Calculated properties

crystal, symmetry, theory, ΔHf [eV atom⁻¹], measured
GeSe2, #24, r²SCAN+rVV10, -0.27, GeSe2 (P21/c): formation enthalpy -102 kJ/mol (by combustion calorimetry in fluorine)
CsGaSe2-mC64, C2/c, r²SCAN, -1.18, -
NaLi5MgTe4, #59, optB86b-vdW, -0.97, -
PdInTe2, #164, r²SCAN+rVV10, -0.34, -